First-principles data

crystal  symmetry  case  functional  remark  result  observed
Nb₅Cr  Cmmm  under 20 GPa pressure  r2SCAN  without LO-TO splitting  ω_max(Γ) 279 cm⁻¹  -
cubic Na₃Sb  Fm3̄m  under uniaxial strain of +0.5% in the [001] direction  vdW-DF3-opt1  -  average volume per atom 25.6 Å^3/atom  unstrained Na3Sb (P63/mmc): volume = 29.48 Å³/atom (diffraction)
Ga3N2Sb  Cm  -  mBEEF  doubtful: it includes the strain energy of another functional's geometry  formation energy -0.13 eV atom⁻¹  -
PdPtNi₈  P4/m  -  HSE06  doubtful: it relaxed to a cell whose proportions differ from the given one's by over 8%  average volume per atom 12.3 Å^3/atom  -